fluorite-type CoSi2 in Fm-3m, uniaxial strain ∥ [111]: +1% by DFT (LDA) -> volume 12.4 Å³/atom [experimental value: unstrained CoSi2 (Fm-3m): volume = 12.87 Å³/atom (diffraction)]
O5V2 in Cm by WC -> volume 11.9 Å³/atom [experimental value: O5V2 (Pmmn): volume = 12.65 Å³/atom (diffraction)]